{"compound": "ordered InTe0.75S0.25", "system": "nanosheet", "method": "r²SCAN+D3(BJ)", "computed E_gap [eV]": 1.5}
{"compound": "Ge3Bi2Te6", "space_group": "Cm, no. 8", "system": "substitutional In impurity at the Ge site (InGe) (site 2 of 3), 1 in 9", "method": "PET-MAD-S 1.6 (machine-learned potential)", "remark": "doubtful: it includes the strain energy of another functional's geometry", "substitution energy [eV]": -0.8}
{"compound": "Li4C2PN3", "space_group": "Amm2, no. 38", "method": "DFT-PBEsol", "cell volume per atom [Å³ per atom]": 14}
{"compound": "AgAl (11-20)", "space_group": "R-3m, no. 166", "system": "4.4 Å film", "method": "optB88-vdW", "vacuum work function [eV]": 4.7}
{"compound": "CdZn2Te3", "space_group": "P3m1, no. 156", "system": "substitutional Au impurity at the Zn site (AuZn) (site 1 of 2), 1 in 8", "method": "PBE+D3(BJ)", "remark": "doubtful: it includes the strain energy of another functional's geometry", "substitution energy [eV]": 1.3}
{"compound": "HfGeO4", "space_group": "I41/a", "method": "MACE-MPA-0 (machine-learned potential)", "cell volume per atom [Å³ per atom]": 11, "experimental value": "volume = 10.34 Å³/atom (diffraction)"}
{"compound": "SnS2", "space_group": "I4_1/amd, no. 141", "system": "substitutional Br impurity at the S site (BrS), 1 in 16", "method": "vdW-DF-cx", "remark": "doubtful: it includes the strain energy of another functional's geometry", "substitution energy [eV]": -0.2}
{"compound": "Na2MoO4", "space_group": "I4_1/amd, no. 141", "method": "DFT-r2SCAN", "unit-cell edge length a [Å]": 6.400, "c [Å]": 9.057}
{"compound": "HfTa2Nb2C5 (010)", "space_group": "Imm2, no. 44", "system": "6.7 Å film", "method": "DFT-r2SCAN", "specific surface energy [J/m²]": 1.6}
{"compound": "beta1-NiZn (110)", "system": "5.7 Å film", "method": "RPBE", "electronic DOS in a window of about ±0.2 eV centered on the Fermi energy [states/eV per atom]": 0.422}
{"compound": "trigonal Te", "space_group": "P3121", "system": "neutral F interstitial, 27-atom cell", "method": "RPBE", "computed width of the largest electronic gap close to E_F [eV]": 0.225, "computed energy separation between the highest filled and lowest empty states [eV]": 0.000, "experimental value": "undoped Te (hexagonal, P3121): band gap = 0.34 eV"}
{"compound": "Cd3HgSe3S", "space_group": "Pm", "method": "PBE+D3", "remark": "doubtful: it includes the strain energy of another functional's geometry", "alloy formation enthalpy from the Pm parent compounds Cd3HgSe4 and Cd3HgS4 [meV atom⁻¹]": -0.399}
{"compound": "ScInO3", "space_group": "P-3m1, no. 164", "method": "DFT-PBE", "D_calc [g/cm³]": 5.683, "mean distance to the closest neighbouring atom [Å]": 2.142, "unit-cell edge length a [Å]": 3.397, "c [Å]": 24.30, "mean separation ⟨d⟩ between indium and its 7 closest neighbors [Å]": 2.338}
{"compound": "Y3Pd4", "space_group": "R-3, no. 148", "system": "substitutional Ag impurity at the Pd site (AgPd) (site 2 of 3), 1 in 16", "method": "MACE-MPA-0 (machine-learned potential)", "substitution energy [eV]": 1.0}
{"compound": "PdNiSi2 (010)", "space_group": "Pmmn, no. 59", "system": "6.6 Å film", "method": "DFT-r2SCAN", "specific surface energy [J/m²]": 1.3}
{"compound": "YAlO3 (11-20)", "space_group": "R-3c, no. 167", "system": "5.3 Å film", "method": "DFT-r2SCAN", "computed E_g (direct) [eV]": 4.649}